Simulation summary

| Crystal | Symmetry | System | lab value | Method | Remark | Result |
|---|---|---|---|---|---|---|
| W2S3Se | - | sheet, uniaxial strain εyy = -1%, y in-plane and ⊥ shortest lattice vector | - | GGA-PBEsol | - | in-plane transverse strain 0.203 % |
| K3Mo2OBr10 | I4/mmm | - | - | GGA-PBE | - | volume 33 A^3/atom |
| NbTaSi2 | Immm | - | - | GGA-PBEsol | - | volume 15 A^3/atom |
| LiLaBi2 | P4/nmm | - | - | r²SCAN | doubtful | electronic DOS in a window of about ±0.2 eV centered on the Fermi energy 0.202 states/eV per atom |
| MnFe2 | Cmmm | +1.5% biaxial strain in (001), no Poisson relaxation | - | MEAM (force field) | - | strain energy 6.053 meV atom⁻¹; average in-plane normal stress (+ tensile, − compressive) 5.212 GPa |
| α-Zr2N2S | - | +2.4% biaxial strain in (11-20), no Poisson relaxation | - | GGA-PBEsol | - | mh* (harmonic average over directions) 0.424 mₑ; strain energy 17.70 meV atom⁻¹; average in-plane normal stress (+ tensile, − compressive) 8.109 GPa |
| A7 elemental antimony | - | -1% strain applied along the [11-20] axis | unstrained Sb (R-3m): volume = 30.14 Å³/atom (diffraction) | GGA-PBEsol | - | volume 30 A^3/atom |
| MgZn6O7 | R3m | - | - | LDA | - | volume 12 A^3/atom |